First-principles data

With GLLB-SC, we obtain for a sheet of CdI2 a me* of 0.49 mₑ.
With LAK, we obtain for rhombohedral Ti2NbTa2C5 in R3m (uniaxially strained by -3% along [0001]) an electronic DOS in a window of about ±0.2 eV centered on the Fermi energy of 0.285 states/eV per atom.
With r2SCAN, we obtain for CoCu in P3m1 (+1.5% biaxial strain in the (0001) plane, other dimensions held) a calculated energy band gap of 0.00 eV.
Calculations on P2Se3 in P21/c (+1.2% uniaxial strain along [100]) with PBE+D3(BJ) yield an atomic volume of 24.7 Å^3/atom.
Calculations on InGaAlP3 in Cm (at 1 GPa) with PBE (remark: doubtful) yield a me* of 0.13 mₑ.
Calculations on monoclinic ordered Al0.5In0.5GaZnO4 in Pm (uniaxially strained by -1% along [100]) with PBEsol yield an energy relative to the unstrained structure of 0.642 meV per atom and an applied uniaxial stress (σ > 0 for tension) of -1.734 GPa.
With SevenNet-0 (machine-learned potential), we obtain for cubic Ti4Co3Ni5Sn4 in P-43m a wavenumber of the lowest-lying optical phonon at the Brillouin zone centre (negative if imaginary) of -48.32 cm⁻¹.
Calculations on InAl3P2As2 in Pmm2 with PBEsol (remark: doubtful) yield an ε(0) of 12.0.
In experiments on SnS (Pnma), a = 11.201, b = 3.988, c = 4.332 Å (powder XRD, on the paper's own axes) and the density is 5.08 g/cm³ (orthorhombic). With rVV10, we obtain for α-tin monosulfide a lattice constant a of 11.52 Å, a unit cell dimension b of 4.067 Å, a c of 4.432 Å, a ρ_calc of 4.821 g/cm3 and an average nearest-neighbor distance ⟨dNN⟩ of 2.682 Å.
Calculations on monoclinic ScGa2AlO6 in Cm (biaxially strained by +1.5% in the (001) plane) with MACE-MPA-0 (machine-learned potential) yield an atomic volume of 11.4 Å^3/atom.
With r2SCAN+D4, we obtain for orthorhombic AlB3N4 in Imm2 an atomic volume of 9.9 Å^3/atom.
Calculations on orthorhombic MgZn2S2Se in Imm2 with PBEsol (remark: without LO-TO splitting) yield a highest Γ-point phonon frequency of 344 cm⁻¹.